We ran HSE06 hybrid DFT on RbGaAsH (space group P3m1) (on the lattice of RbAlAsH) and found that its calculated band gap is 1.73 eV.

As measured, Mo0.5W0.5Se2 (monolayer, P63/mmc) has an optical gap of 1.57 eV (monolayer, 300 K, photoluminescence). When hexagonal WMoSe4 (space group P-6m2, No. 187) is calculated with HSE06 hybrid DFT, the calculated band gap is 1.48 eV.